## cadmium germanium diphosphide chalcopyrite, uniaxially strained by -0.5% along [001]
DFT (PBEsol) results
atomic volume: 22.1 Å³ per atom
observed: unstrained CdGeP2 (I-42d): volume 22.15 Å³/atom (diffraction)